- Tl2SbAsO6 (R3): HSE06 computed minimum direct band gap 3.37 eV
- pyrite-type platinum diphosphide: HSE06 computed minimum direct band gap 2.15 eV
- ordered MgTe0.25Se0.75 (R3m): HSE06 computed minimum direct band gap 2.46 eV
- BaNb2O6 (barium metaniobate) (Pmma): r²SCANh computed minimum direct band gap 3.77 eV, computed electronic band gap Eg with SOC included 3.15 eV, crystallographic density Dx 5.52 g/cm^3, E_hull (compound itself excluded from the hull) 36 meV atom⁻¹; vs lab value: BaNb2O6 (C2221): band gap = 3.84 eV (powder, diffuse reflectance), band gap = 3.77 eV (powder, diffuse reflectance); BaNb2O6 (orthorhombic): density = 5.44 g/cm³ (298 K)
- Ca2BiFeS5 (Pnma): HSE06 computed minimum direct band gap 2.10 eV, computed electronic band gap Eg with SOC included 1.76 eV
- Bi4As2S3 (P-3m1): HSE06 computed minimum direct band gap 0.95 eV
- ordered Mg0.5Hg0.25Cd0.25S (I-42m): HSE06 computed minimum direct band gap 2.62 eV, computed electronic band gap Eg with SOC included 2.60 eV
- AlSb3O6 (Cmc21): HSE06 computed minimum direct band gap 4.28 eV, computed electronic band gap Eg with SOC included 4.17 eV, crystallographic density Dx 4.91 g/cm^3, E_hull (compound itself excluded from the hull) 175 meV atom⁻¹
- Sb3PSe6 (P21/m): HSE06+D3 computed minimum direct band gap 0.26 eV, computed electronic band gap Eg with SOC included 0.17 eV, crystallographic density Dx 5.64 g/cm^3, E_hull (compound itself excluded from the hull) 95 meV atom⁻¹
- V2O5 (C2/m): HSE06 computed minimum direct band gap 3.31 eV; vs lab value: V2O5 (Pmmn): smallest direct gap = 2.3 eV (powder, diffuse reflectance)
- MnSb2O4 (P42/mbc): r²SCAN+U computed minimum direct band gap 1.90 eV; vs lab value: band gap = 2.65 eV (optical band gap)
- orthorhombic lutetium orthoaluminate: HSE06 computed minimum direct band gap 7.72 eV
- CaLaCrTiO6 (Pc): HSE06 computed minimum direct band gap 3.85 eV
- Li2Fe(SO4)2 (P21/c): r²SCAN+U computed minimum direct band gap 3.48 eV
- AgGaGeSe4 (I-4): r²SCAN+rVV10 computed minimum direct band gap 1.66 eV; vs lab value: Ag0.5Ga0.5Ge0.5Se2 (alloy, I-42d): band gap = 2.01 eV (UV-Vis diffuse reflectance)
- GaSnSbO6 (P42nm): HSE06 computed minimum direct band gap 3.03 eV, computed electronic band gap Eg with SOC included 3.04 eV
- thortveitite (scandium pyrosilicate): HSE06 computed minimum direct band gap 6.63 eV
- Ca2Al2O5 (C2A) (Ima2): HSE06 computed minimum direct band gap 5.34 eV, crystallographic density Dx 3.50 g/cm^3, E_hull (compound itself excluded from the hull) 13 meV atom⁻¹; vs lab value: density = 3480 kg/m³ (orthorhombic, prepared at 2500 MPa, X-ray density)
- ZrSnO4 (P2/c): r2SCAN computed minimum direct band gap 4.33 eV
- Tl2ZnSnTe4 (I-42m): HSE06 computed minimum direct band gap 0.85 eV, computed electronic band gap Eg with SOC included 0.68 eV
- foordite tin niobate: HSE06 computed minimum direct band gap 2.57 eV
- double perovskite Ba2MgTeO6: HSEsol computed minimum direct band gap 4.29 eV, crystallographic density Dx 6.66 g/cm^3, E_hull (compound itself excluded from the hull) -82 meV atom⁻¹
- CaSb2F12 (P-4m2): HSE06+D3 computed minimum direct band gap 7.59 eV, computed electronic band gap Eg with SOC included 7.53 eV, crystallographic density Dx 3.47 g/cm^3, E_hull (compound itself excluded from the hull) 85 meV atom⁻¹
- Sb4SiTe7 (P-3m1): HSE06 computed minimum direct band gap 0.53 eV, computed electronic band gap Eg with SOC included 0.12 eV